InAl3P2As2 [Pmm2], +0.8% uniaxial strain along [100]; MACE-MPA-0 (machine-learned potential); atomic volume 23.4 A^3/atom
ZnSnNAs [R3m]; DFT-PBEsol; atomic volume 18.7 A^3/atom
trigonal Ga3PAs2 [P3m1]; DFT (LDA); atomic volume 21.3 A^3/atom
trigonal PbGeCS [P3m1], -1% (0001) biaxial strain; PBE+D3(BJ); atomic volume 19.7 A^3/atom
monoclinic W4S3Se5 [Cm], Cm configuration, 50% heteroatomic pairs; GFN1-xTB (tight binding); atomic volume 18.1 A^3/atom
orthorhombic Al2Ni2CoTi [Amm2]; DFT-PBEsol; atomic volume 12.1 A^3/atom
monoclinic Co5Ru [C2/m], -1% (100) biaxial strain; PET-OMat-S (machine-learned potential); atomic volume 11.3 A^3/atom
InF3 [Pm-3m]; DFT-PBEsol; atomic volume 17.8 A^3/atom; vs lab value: InF3 (R-3c): volume 15.19 Å³/atom (diffraction)
rhombohedral MgHgTe2 [R3m]; DFT-r2SCAN; atomic volume 34.6 A^3/atom
Zn2SSe [P-4m2], +1.2% uniaxial strain along [001]; PBEsol+U; atomic volume 20.9 A^3/atom
cubic SnFeBa2O6 [Fm-3m]; DFT-PBEsol; atomic volume 13.1 A^3/atom
hexagonal NbVN2 [P-6m2]; optB88-vdW; atomic volume 10.0 A^3/atom
trigonal PbSiC2 [P3m1], -1% (0001) biaxial strain; DFT (LDA); atomic volume 13.1 A^3/atom
Ga2AlNAs2 [P3m1]; DFT-PBE; atomic volume 19.4 A^3/atom
orthorhombic SnTiSrBaO6 [Pmmm], under 7.5 GPa pressure; DFT-PBE; atomic volume 12.8 A^3/atom
orthorhombic GeSi3O8 [Pmmm], under 5 GPa pressure; rigid-ion Morse (force field); atomic volume 8.5 A^3/atom
orthorhombic PdPtCo2 [Pmmm]; DFT-PBEsol; atomic volume 12.9 A^3/atom
tetragonal Ge6SnSe7 [I4/mmm]; PET-OMat-S (machine-learned potential); atomic volume 24.1 A^3/atom
orthorhombic SnZnAg6 [Pmm2]; DFT-PBEsol; atomic volume 17.1 A^3/atom
Pb3HgTe4 [R3m]; SevenNet-0 (machine-learned potential); atomic volume 44.4 A^3/atom
ZrSi2O6 [C222]; MACE-MPA-0+D3(BJ) (machine-learned potential); atomic volume 17.3 A^3/atom
rock salt NbC, -0.8% (001) biaxial strain; MEAM (force field); atomic volume 11.7 A^3/atom; vs lab value: unstrained NbC (Fm-3m): volume 11.16 Å³/atom (diffraction)
cubic Al2CoRu [Fm-3m], [111] axis strained uniaxially by -2.4%; DFT-PBEsol; atomic volume 12.1 A^3/atom
monoclinic Al2Ga2InAs5 [Cm], [010] axis strained uniaxially by -2%; DFT-PBE; atomic volume 24.5 A^3/atom